Calculated properties

At the HSE06 level, Rb3CrO3F3 in R3, no. 146 (at the lattice parameters of Rb3MoO3F3) shows a computed band gap Eg of 4.12 eV. At the PBEsol level, In3AlPAs3 in R3m, no. 160 (ε_[1-100] = +1.5%, uniaxial) shows a computed band gap Eg of 0.17 eV. At the DD-r²SCANH level, KB2TaO6 in R-3 shows a computed band gap Eg of 6.89 eV. According to DD-r²SCANH, wurtzite AlN in P63mc (-1.6% biaxial strain in the (11-20) plane) has a computed band gap Eg of 6.70 eV. Measurements on unstrained AlN (P63mc) find a band gap of 6.02 eV. At the GW (G0W0 from r²SCAN) level, gallium aluminum nitride (GaAl2N3) in Cmc21, no. 36 shows a computed band gap Eg of 5.33 eV. In experiments on GaAl2N3 (alloy, P63mc), the band gap is 4.87 eV (film, optical transmittance and reflectance). At the HSE06 level, Ga5P4As in R3m, no. 160 shows a computed band gap Eg of 2.07 eV. When GaP0.8As0.2 (alloy, F-43m) is measured, the band gap is 2.06 eV (polycrystal, indirect, photovoltaic and luminescence). According to HSE06, platinum zinc germanide (PtZn2Ge) in P63/mmc, no. 194 has a computed band gap Eg of 0.00 eV. At the r²SCAN level, scheelite-type ScVO4 in I41/a, no. 88 ((001) plane strained biaxially by +1.5%) shows a computed band gap Eg of 2.75 eV. Measurements on unstrained ScVO4 (I41/amd) find an optical gap of 3.49 eV (77 K, lowest band of the luminescence excitation spectrum).